Computed values

LiMgPtP [F-43m] | PET-MAD-S 1.6 (machine-learned potential) | average volume per atom: 14.2 A^3/atom
VPd2Pt [P4/mmm] | HSE06 hybrid DFT | average volume per atom: 14.7 A^3/atom
Cu5Ge [P2/m] | GGA-PBEsol | average volume per atom: 11.9 A^3/atom
ordered Cd0.6Zn0.4Se0.8Te0.2 [Cm], at 6 GPa | PET-MAD-S 1.6 (machine-learned potential) | average volume per atom: 24.8 A^3/atom
Ga6P2As3Sb [P-4m2] | GGA-PBEsol | average volume per atom: 22.7 A^3/atom
ordered Mg0.25Cd0.25Hg0.25Zn0.25Se [Pm] | r2SCAN meta-GGA | average volume per atom: 26.7 A^3/atom
Li2MgGeSe4 [I-4] | GGA-PBEsol | average volume per atom: 24.1 A^3/atom
NaAgF2 [P21/m], -1% uniaxial strain along [100] | DFT-LDA | average volume per atom: 12.4 A^3/atom
YScGe2O7 [C2] | MACE-MPA-0+D3(BJ) (machine-learned potential) | average volume per atom: 13.3 A^3/atom
Mg3TaIr4 [P4/mmm] | SevenNet-0 (machine-learned potential) | average volume per atom: 15.8 A^3/atom
Cs2AcLaSe4 [P2/m] | HSE06 hybrid DFT | average volume per atom: 37.6 A^3/atom
VW2N3 [R32] | HSE06 hybrid DFT | average volume per atom: 9.5 A^3/atom
Ti2Cu4Ni2B [I4/mmm] | r2SCAN meta-GGA | average volume per atom: 11.9 A^3/atom
In2B5P3As4 [R3m] | r2SCAN meta-GGA (remark: doubtful: this method may have relaxed the cell to another structure than the given one) | average volume per atom: 16.5 A^3/atom
MoP [P-6m2] | OFR2 | average volume per atom: 14.3 A^3/atom [lab value: volume 14.35 Å³/atom (diffraction)]
ordered InAl0.5Ga0.5Te3 [P1] | r2SCAN meta-GGA | average volume per atom: 34.7 A^3/atom
Hf3TiRh4Bi4 [P-43m] | GGA-PBEsol | average volume per atom: 20.9 A^3/atom
CaAu [Cmcm] | r2SCAN meta-GGA | average volume per atom: 25.3 A^3/atom
ordered In0.5Ga0.25Al0.25P [I-4] | GGA-PBEsol | average volume per atom: 22.6 A^3/atom
InB2As2Sb [Imm2] | DFT-LDA | average volume per atom: 18.4 A^3/atom
LuNbO4 [F-43m] | SevenNet-0 (machine-learned potential) | average volume per atom: 31.5 A^3/atom
MgTiPt2 [P4/mmm] | PET-OMat-S (machine-learned potential) | average volume per atom: 15.9 A^3/atom
Ca3VN3 [Cmcm] | GGA-PBEsol | average volume per atom: 15.5 A^3/atom [lab value: volume 16.02 Å³/atom (diffraction)]
Ba2AgCu2 [R-3m] | GGA-PBEsol | average volume per atom: 32.1 A^3/atom